compound & symmetry & case & theory & volume [Å³ per atom] & expt. \\
\hline
gold gallium telluride (AuGaTe₂) & P3m1, trigonal & -1% equibiaxial strain in (0001) & optB88-vdW & 32.3 & - \\
zinc-blende ZnS & F-43m & - & PET-OMAD-S (machine-learned potential) & 19.2 & volume 19.84 Å³/atom (diffraction) \\
Heusler MnCo2Si & Fm-3m & at 2.5 GPa & DFT (PBE) & 11.1 & MnCo2Si (Fm-3m) at ambient pressure: volume 11.09 Å³/atom (diffraction) \\
potassium copper antimonide (K₂CuSb) & Cmcm, orthorhombic & - & DFT (PBE) & 33.5 & - \\
hafnium tungsten oxide (HfWO₅) & Pmn2₁, orthorhombic & - & WC & 14.2 & - \\
platinum nickel silicide (PtNi₃Si₄) & Pm, monoclinic & +0.5% equibiaxial strain in (001) & MACE-MPA-0 (machine-learned potential) & 13.0 & - \\
CuAu-I ordered GaInAs₂ & - & -0.5% equibiaxial strain in (001) & r2SCAN meta-GGA & 25.4 & - \\
intermetallic CoCuInAl & P4mm, tetragonal & - & DFT (PBE) & 14.4 & - \\
Ga₄AsSb₃ & R3m, rhombohedral & +4.5% equibiaxial strain in (0001) & DFT (PBEsol) & 29.0 & - \\
In₃PAs₂ & I-4m2, tetragonal & - & PET-OMAD-S (machine-learned potential) & 27.3 & - \\
WO₃ (tungsten trioxide) & P4/nmm, tetragonal & uniaxial [110] strain of +1% & DFT (PBE) & 14.2 & unstrained WO3 (P4/nmm): volume 13.83 Å³/atom (diffraction) \\
intermetallic Co₃Au₃PdZn & P4mm, tetragonal & - & MACE-MPA-0 (machine-learned potential) & 14.6 & - \\